DFT results

* BaTaRuAs2 in No. 119: PBEsol average volume per atom 21.6 Å3/atom
* Pb2HgSn3Se6 in No. 12: BLYP average volume per atom 33.3 Å3/atom
* N2S3O2 in C2/c, at 4 GPa: HSE06+D3(BJ) average volume per atom 14.1 Å3/atom
* Hf4CO3 in No. 123: r2SCAN average volume per atom 11.9 Å3/atom
* SrMgCdAs2O8 in No. 146: PBEsol average volume per atom 12.5 Å3/atom
* Ta2Ti4C3 in P3m1: r2SCAN average volume per atom 13.4 Å3/atom
* LiSb3O4Cl2 in Amm2, +2% biaxial strain in the (100) plane: r2SCAN+rVV10 average volume per atom 16.8 Å3/atom
* Cs3Au2I in No. 71: LDA average volume per atom 45.0 Å3/atom
* Nb4N5 in No. 87: HSE06 average volume per atom 11.0 Å3/atom [expt.: volume 11.28 Å³/atom (diffraction)]
* AlBP2 in No. 26: PET-OMAD-S (machine-learned potential) average volume per atom 15.6 Å3/atom
* WMoS3Te in No. 156: rev-vdW-DF2 average volume per atom 19.5 Å3/atom
* BaSrZnGa in No. 160: r2SCAN average volume per atom 37.3 Å3/atom